compound, symmetry, system, measured, method, remark, result
MgZn6O7, R3m, -, -, DFT (PBEsol), -, hole mass (harmonic mean over directions) 0.528 m_e; shear modulus (Hill average) 40.57 GPa; Young's modulus (Hill average) 111.0 GPa; elastic constant C11 214.7 GPa; elastic constant C12 113.1 GPa
Ta3C2P, P6_3/mmc, -, -, DFT (PBEsol), -, density of states within about 0.4 eV of the Fermi level 0.364 states/eV per atom
ordered Mg0.25Cd0.5Hg0.25Se, Pmm2, -, -, r2SCAN meta-GGA, doubtful, hole mass (harmonic mean over directions) 0.265 m_e
Ag3SO4F, P-43m, at 16 GPa, -, PBEsol+D3(BJ), -, lowest optical phonon at the zone centre (negative if imaginary) -75.71 cm⁻¹
ordered Mg0.25Hg0.75S0.5Te0.5, R3m, -, -, r2SCAN meta-GGA, -, volume 30 Å³/atom
ordered AlP0.2As0.4Sb0.4, Imm2, -, -, r2SCAN meta-GGA, -, formation energy -0.5 eV/atom
Rh2O3(II)-type gallia, -, "+2% biaxial strain in the (100) plane, other dimensions held", -, r2SCAN meta-GGA, -, "energy relative to the unstrained cell 11.66 meV/atom; mean in-plane stress, positive in tension 9.403 GPa"
Pb3Zn2S2Te3, Cm, -, -, rev-vdW-DF2, -, volume 32 Å³/atom
SrCaNBr, P-3m1, -, -, SG4, -, lowest optical phonon at the zone centre (negative if imaginary) 51.61 cm⁻¹; mean electronic relative permittivity 5.178; long-wavelength refractive index (mean over directions) 2.276; birefringence (extraordinary less ordinary index) -0.038
K2NiF4-type Rb2MgF4, I4/mmm, +2% uniaxial strain along [100], -, MACE-MPA-0 (machine-learned potential), -, "energy relative to the unstrained cell 1.217 meV/atom; uniaxial stress, positive in tension 1.114 GPa"
FrRuCl2F4, P-1, -, -, DFT (PBEsol), not the ground state, shear modulus (Hill average) 4.43 GPa; Young's modulus (Hill average) 11.55 GPa; highest zone-centre vibration of the computed cell 612.2 cm⁻¹; largest spin moment on one atom 1.641 μB; Poisson's ratio (Hill average) 0.303; longitudinal speed of sound in a polycrystal 1.893 km/s
ScAlSn, I4/mmm, -, -, HSE06 hybrid DFT, -, theoretical band gap 0.0 eV
N (nitrogen), P6_3/mmc, +1.5% uniaxial strain along [11-20], "N2 (Pa-3): optical gap 8.5 eV (film, 6 K, VUV absorption)", HSE06+D3, -, "theoretical smallest direct gap 9.319 eV; energy relative to the unstrained cell -0.078 meV/atom; uniaxial stress, positive in tension 0.070 GPa"
Ca2SnTe3, P-3m1, -, -, HSE06 hybrid DFT, -, theoretical smallest direct gap 1.779 eV
IrSF, P3m1, at 4 GPa, -, DD-PBE0, -, theoretical band gap 1.9 eV
V2Tl, I4/mmm, -, -, r2SCAN meta-GGA, without LO-TO splitting, highest zone-center phonon 299 cm-1
SrMgAl4, P6/mmm, "+2% uniaxial strain along [11-20], other dimensions held", -, PET-MAD-S 1.6 (machine-learned potential), without LO-TO splitting, highest zone-center phonon 306 cm-1
ordered GeS0.5Te1.5, Cm, +0.8% biaxial strain in the (001) plane, -, r²SCAN+D3(BJ), -, lattice constant b 6.443 Å
Sr2SnO4 (strontium orthostannate), Cmce, at 10 GPa, -, rigid-ion Morse (force field), doubtful: the result may have an error that comes from the set-up or the analysis, lowest optical phonon at the zone centre (negative if imaginary) 102.9 cm⁻¹
BaPtInSn2, Imm2, "+1.6% biaxial strain in the (001) plane, other dimensions held", -, DFT (PBEsol), -, "density of states within about 0.2 eV of the Fermi level 0.422 states/eV per atom; energy relative to the unstrained cell 5.834 meV/atom; mean in-plane stress, positive in tension 2.110 GPa"
α-bismuth triselenide, -, "-4.5% uniaxial strain along [0001], other dimensions held", -, DFT-LDA, -, "energy relative to the unstrained cell 12.25 meV/atom; uniaxial stress, positive in tension -3.495 GPa"
FrRb2TaO4, I-42m, -, -, r2SCAN meta-GGA, doubtful, hole mass (harmonic mean over directions) 6.346 m_e
ordered In0.25Al0.75As0.25Sb0.75, Cm, +3% biaxial strain in the (001) plane, -, HSE06 hybrid DFT, -, lowest optical phonon at the zone centre (negative if imaginary) 47.75 cm⁻¹
Zn4OTeS2, P-42m, -, -, HSE06 hybrid DFT, doubtful: it includes the strain energy of another functional's geometry, formation energy -0.8 eV/atom